First-principles data

Cd4SbP3 (Pc)
functional: DFT (r2SCAN)
V/N: 23 Å³/atom

NaCaBr3Cl2 (No. 62)
functional: DFT (r2SCAN)
V/N: 31 Å³/atom

IrTeSe (Pnma)
functional: DFT (r2SCAN)
V/N: 23 Å³/atom

Pr2CuSn4 (No. 62)
functional: DFT-PBEsol
V/N: 25 Å³/atom

Ca3La2C10 (No. 71)
functional: DFT (r2SCAN)
V/N: 16 Å³/atom

ScHfTiB6 (No. 187)
functional: r2SCAN+rVV10
V/N: 9 Å³/atom

YIn2O2 (No. 166)
functional: DFT (r2SCAN)
V/N: 20 Å³/atom

Mg2Ti3O8 (No. 12)
functional: r2SCANh
V/N: 11 Å³/atom

ZnTi3O7 (No. 9)
functional: hybrid DFT (HSE06)
V/N: 10 Å³/atom

Sc2H2S (No. 164)
functional: DFT (r2SCAN)
V/N: 12 Å³/atom

tricopper antimonide (No. 194)
functional: DFT (r2SCAN)
V/N: 15 Å³/atom

LiSiC2 (No. 141)
functional: DFT (r2SCAN)
V/N: 16 Å³/atom

zinc-blende cadmium sulfide
functional: r2SCAN+rVV10
V/N: 25 Å³/atom
experiment: volume = 24.81 Å³/atom (diffraction)

ordered TaW0.5Mo1.5 (No. 99)
functional: DFT (r2SCAN)
V/N: 16 Å³/atom

V5SiC2 (I4/mcm)
functional: DFT (r2SCAN)
V/N: 11 Å³/atom

Ca2Zr7O16 (No. 12)
functional: DFT (r2SCAN)
V/N: 13 Å³/atom